DFT results

## ordered Hg0.4Zn0.6S0.8Se0.2 in Imm2
DFT (PBEsol) results
electron effective mass: 0.07 m0

## Cr1 N3 Ti2 in Immm, (001) surface, 4.4 Å film
PET-OMat-S (machine-learned potential) results
γ_surf: 2.57 J/m2

## Ga1 In1 O3 in R-3, (0001) surface, 14.1 Å film
DFT (PBEsol) results
electron affinity χ: 4.49 eV

## scheelite-type NaO4I in I41/a
SCAN results
computed energy band gap: 2.44 eV

## ordered Al0.5In1.5S3 in R3, neutral hydrogen interstitial defect (H_i), 30-atom cell
DFT (PBEsol) results
largest displacement magnitude among host-lattice atoms: 0.253 angstrom

## Pt2 Sr1 in Fd-3m, substitutional barium on the strontium site (BaSr), 1 in 8
SCAN results
remark: doubtful: it includes the strain energy of another functional's geometry
energy of substitution: 0.45 eV

## Hf1 Nb1 S4 in P2/m, sheet, 2 layers
DFT-LDA results
DOS within ~0.2 eV of E_F: 0.409 states/eV per atom

## HfZrO4 in Pmmn, (010) surface, 5.4 Å film
DFT (PBEsol) results
ionization potential (IP): 4.68 eV

## Co3Ag3Sn2 in Pmm2
PET-OMat-S (machine-learned potential) results
bulk modulus B_0: 85 GPa

## m-hafnia, neutral hafnium interstitial (Hf_i), 24-atom cell, Hf-rich
r2SCAN meta-GGA results
remark: doubtful: it includes the strain energy of another functional's geometry
E_f: 5.65 eV

## B1 C1 Co1 Cu1 in Amm2, substitutional gold on the cobalt site (AuCo), 1 in 8
DFT (PBEsol) results
energy of substitution: 1.79 eV

## Co1 Cu1 in P-6m2
DFT-LDA results
total magnetic moment per atom: 0.73 μ_B/atom

## TaRuNiAl in P4mm, (110) surface, 8.4 Å film
DFT (PBEsol) results
average nearest-neighbor distance: 2.506 angstrom
film thickness measured between the outermost atomic centers: 6.662 angstrom
closest atom–atom distance: 2.433 angstrom

## As2 Ga1 In2 Sb1 in P3m1, substitutional tellurium on the arsenic site (TeAs) (next to 4 In), 1 in 8
DFT (PBE) results
DOS within ~0.4 eV of E_F: 0.135 states/eV per atom

## CaPbMo2O8 in I-4, Ta substituting for Mo (site 1 of 2), 1 in 4
AM05 results
remark: doubtful: it includes the strain energy of another functional's geometry
energy of substitution: -0.53 eV

## 2H-gallium arsenide, (10-10) surface, 13.8 Å film
HSE06@PBE results
computed energy band gap: 1.51 eV
experimental value: bulk GaAs (phase not stated): band gap 1.42 eV (298 K, direct, intrinsic)

## alpha-cristobalite silica in P41212, (001) surface, 7.1 Å film
HSE06@PBE results
computed minimum vertical band gap: 5.373 eV
experimental value: bulk SiO2 (P42/mnm): optical gap 8.75 eV (single crystal, 290 K, optical absorption threshold)

## Br3 Cd1 Cl1 Mn1, sheet
DFT (PBEsol) results
ionization potential (IP): 6.05 eV

## Se1 Te1 W1, neutral antisite selenium on the tellurium sublattice (SeTe) in a sheet, 36-atom cell
r2SCAN meta-GGA results
remark: doubtful
ionization potential (IP): 5.00 eV

## GaAlSb2 in R3m
DFT (PBE) results
mean atomic volume: 30.1 Å³/atom

## Hf2ZrS6 in C2/m, sheet, 1 layer
DFT-LDA results
electron affinity χ: 5.54 eV

## Ca1 Cd1 Cl1 P1 in P-6m2
PBE+D4 results
mean atomic volume: 27.1 Å³/atom

## wurtzite cadmium oxide, (11-20) surface, 7.3 Å film
r2SCAN+rVV10 results
ionization potential (IP): 6.05 eV

## In1 N4 Sc2 Y1 in C2/m
DFT (PBEsol) results
remark: doubtful
total (electronic + ionic) dielectric constant: 49.1